{"formula": "GeO2", "sg": "I4/m", "xc": "r²SCAN+D3(BJ)", "remark": "doubtful: it includes the strain energy of another functional's geometry", "energy difference ΔE vs. the rutile-type polymorph [meV atom⁻¹]": 82.52}
{"formula": "PbSnCSe", "sg": "P3m1", "xc": "rev-vdW-DF2", "a-axis length [Å]": 3.703, "c-axis lattice parameter [Å]": 8.477, "density [g/cc]": 6.876, "average nearest-neighbour interatomic distance [Å]": 2.478}
{"formula": "SnSi3", "sg": "P3m1", "xc": "LAK", "calculated direct band gap [eV]": 0.613}
{"formula": "Ga3Li", "sg": "Pm-3m", "case": "(111) biaxial strain, ε = -0.8%", "xc": "DFT (PBE)", "remark": "without LO-TO splitting", "maximum zone-center phonon frequency (no LO-TO splitting) [cm⁻¹]": 305}
{"formula": "Sc4AlBN6", "sg": "P3m1", "xc": "PET-OMat-S (machine-learned potential)", "formation energy per atom [eV atom⁻¹]": -1.29}
{"formula": "PtSeS", "sg": "P3m1", "case": "(0001) biaxial strain, ε = +1.5%", "xc": "DFT (LDA)", "DOS near EF (about ±0.2 eV) [states/eV per atom]": 0.113}
{"formula": "CrFeCuGa", "sg": "P4mm", "case": "external pressure of 8 GPa", "xc": "DFT (PBE)", "total magnetic moment per atom [Bohr magnetons per atom]": 0.00}
{"formula": "cubic lanthanum manganite", "case": "external pressure of 2 GPa", "xc": "DFT (PBE)", "mean atomic volume [Å3/atom]": 11.7, "lab value": "LaMnO3 (Pnma) at ambient pressure: volume 12.12 Å³/atom (diffraction)"}
{"formula": "Zn3Se2Te", "sg": "P-3m1", "xc": "DFT (PBE)", "DOS near EF (about ±0.2 eV) [states/eV per atom]": 0.257}
{"formula": "InGaO3", "sg": "R-3", "case": "(0001) biaxial strain, ε = +0.5%", "xc": "DFT (r2SCAN)", "strain along the (0001) plane normal [%]": -0.436}
{"formula": "Tl3AsS3", "sg": "R3m", "case": "+6.75% shear strain between [0001] and [11-20]", "xc": "GW (G₀W₀@PBE)", "calculated bandgap energy [eV]": 1.27}
{"formula": "YInN2", "sg": "P4/mmm", "xc": "DFT (r2SCAN)", "DOS near EF (about ±0.2 eV) [states/eV per atom]": 0.041}
{"formula": "ordered Cd0.5Mg0.5Te", "sg": "P3m1", "xc": "PBEsol+D3(BJ)", "calculated direct band gap [eV]": 1.581}
{"formula": "ordered Sn0.5Ge0.5Te", "sg": "R-3m", "case": "(0001) biaxial strain, ε = +3.6%", "xc": "DFT (LDA)", "mean atomic volume [Å3/atom]": 29.3}
{"formula": "Mn2IrCu", "sg": "C2/m", "xc": "DFT (PBEsol)", "density [g/cc]": 12.29, "average nearest-neighbour interatomic distance [Å]": 2.561, "a-axis length [Å]": 8.599, "lattice parameter b [Å]": 2.681, "c-axis lattice parameter [Å]": 4.373, "interaxial angle β in the conventional cell [deg]": 101.4}
{"formula": "ordered In0.25Ga0.75As", "sg": "Cm", "case": "(100) biaxial strain, ε = +0.8%", "xc": "PBE+D3(BJ)", "E_strained − E_unstrained [meV atom⁻¹]": 1.372, "mean in-plane stress σ∥ (positive = tensile) [GPa]": 1.104}
{"formula": "Bi-IV", "sg": "Cmce", "xc": "DFT (PBEsol)", "mean atomic volume [Å3/atom]": 30.7, "lab value": "Bi (R-3m): volume 34.99 Å³/atom (4 K, diffraction)"}
{"formula": "chalcopyrite copper indium sulfide", "case": "(001) biaxial strain, ε = +2%", "xc": "DFT (PBE)", "E_strained − E_unstrained [meV atom⁻¹]": 3.318, "mean in-plane stress σ∥ (positive = tensile) [GPa]": 1.301}
{"formula": "BaBrI", "case": "free-standing 2D crystal", "xc": "DFT (PBE)", "calculated direct band gap [eV]": 4.690}
{"formula": "ordered Ga0.5Al0.5N", "sg": "Pmn2_1", "case": "(100) biaxial strain, ε = -3%", "xc": "PW91", "calculated direct band gap [eV]": 3.288}
{"formula": "In4Al2P3Sb3", "sg": "Cm", "xc": "DFT (r2SCAN)", "electron effective mass m* [mₑ]": 0.09}
{"formula": "InAl2N3", "sg": "Cm", "case": "under biaxial strain of +1.6% in the (100) plane, other dimensions fixed", "xc": "DFT (PBE)", "average nearest-neighbour interatomic distance [Å]": 1.962, "smallest first-neighbour distance of aluminum [Å]": 1.873, "distance from Al to its farthest first-shell neighbor [Å]": 2.006}
{"formula": "ordered Mg0.5Zn0.5SnO3", "sg": "Pmc2_1", "xc": "DFT (PBE)", "formation energy per atom [eV atom⁻¹]": -1.75}
{"formula": "AsTaO4", "sg": "Cmmm", "case": "input structure in space group P-1", "xc": "GW (G₀W₀@PBE)", "calculated direct band gap [eV]": 2.123}